Computed values

DFT-PBE run on MnCoNi₆ (space group P4/mmm) finished: lattice parameter a = 3.544 Å, c = 7.120 Å, density = 8.652 g/cm^3, mean nearest-neighbor separation = 2.488 Å
DFT-PBE run on Y₃Al₂BN₆ (space group P3m1) finished: cell volume per atom = 13.8 Å3/atom
PET-OMAD-S (machine-learned potential) run on ZnPb2 (space group I4/mcm) finished: bulk modulus = 48 GPa
PET-OMat-S (machine-learned potential) run on CoSb₆Te₂ (space group P6̄2m) finished: formation energy per atom = 0.17 eV per atom
PBE+D3(BJ) run on Sb₄S₃SeTe₂, nanosheet, uniaxially strained in-plane by +2.4%, normal to a shortest lattice vector finished: calculated minimum direct band gap = 1.016 eV
DFT-PBEsol run on Ge₃HfO₈ (space group C2/m) finished: cell volume per atom = 10.1 Å3/atom
PET-OMAD-S (machine-learned potential) run on BaPtP (space group P2₁3), ε_[111] = +3%, uniaxial finished: cell volume per atom = 23.2 Å3/atom
GW (G₀W₀@PBE) run on ZrTiO₄ (space group P4̄m2), 20 GPa finished: calculated band-gap energy = 3.95 eV [experiment: ZrTiO4 (alloy, Pbcn) at ambient pressure: band gap = 3.65 eV (diffuse reflectance at room temperature)]
SevenNet-l3i5 (machine-learned potential) run on Cu₂InGaO₄ (space group P3̄m1) finished: cell volume per atom = 12.7 Å3/atom
HSEsol run on SnSiO₄ (space group Cmmm), at the lattice parameters of GeSiO₄ finished: calculated minimum direct band gap = 5.480 eV
PET-OMAD-S+D3(BJ) (machine-learned potential) run on ε-InSe finished: lowest zone-center optical phonon frequency (negative if imaginary) = 23.71 1/cm
PBE+D3(BJ) run on ReWS₂Se₂ (space group P6̄m2) finished: formation energy per atom = -0.47 eV per atom
DFT (r2SCAN) run on TmFe₂In (space group Fm3̄m) finished: net spin moment = 1.76 μB per atom
GFN1-xTB (tight binding) run on SnSi₅ (space group Imm2) finished: bulk modulus = 84 GPa
DFT-PBE run on Mn₃CuAu₂Sn₂ (space group Amm2), ε_[100] = +1%, uniaxial finished: lattice parameter a = 4.548 Å, lattice parameter b = 5.895 Å, c = 10.17 Å, density = 10.47 g/cm^3, mean nearest-neighbor separation = 2.809 Å, shortest Au–neighbor distance in the first coordination shell = 2.813 Å
DFT (r2SCAN) run on Cd₄HgTe₅ (space group Imm2) finished: cell volume per atom = 35.3 Å3/atom